## ZrSi2O6 (space group C222)
PBEsol results
volume: 17 A^3/atom

## GeSiCSn (space group P3m1)
AM05 results
mean density of states in a window of roughly ±0.2 eV centred on EF: 0.067 states/eV per atom

## InGaAl2N4 (space group P3m1), +1% uniaxial strain along [0001]
PBE results
remark: doubtful
static dielectric constant ε0: 11

## NiPd (space group P-3m1), under uniaxial strain of -1.5% in the [1-100] direction
PBE results
average Poisson strain: 0.543 %

## GeSi3 (space group P3m1), (10-10)-plane biaxial strain: +1%
LDA results
remark: without LO-TO splitting
maximum zone-center phonon frequency (no LO-TO splitting): 489 cm⁻¹
lab value: Si0.75Ge0.25 (diamond-type random alloy, Fd-3m): highest zone-centre phonon = 502 cm⁻¹ (film, 300 K, Raman scattering)

## Hf2ZrS6 (space group P-3m1)
PBE+D3(BJ) results
formation energy per atom: -1.7 eV per atom

## Hf2GeO6 (space group Immm)
SevenNet-0 (machine-learned potential) results
remark: without LO-TO splitting
maximum zone-center phonon frequency (no LO-TO splitting): 666 cm⁻¹

## PbGe (space group F-43m), +0.8% uniaxial strain along [111]
LDA results
mean density of states in a window of roughly ±0.2 eV centred on EF: 0.166 states/eV per atom
mean magnitude of the group velocity on the Fermi surface: 8.340 10⁵ m/s
strain energy: 0.462 meV/atom
axial stress under uniaxial loading (tensile positive): 0.607 GPa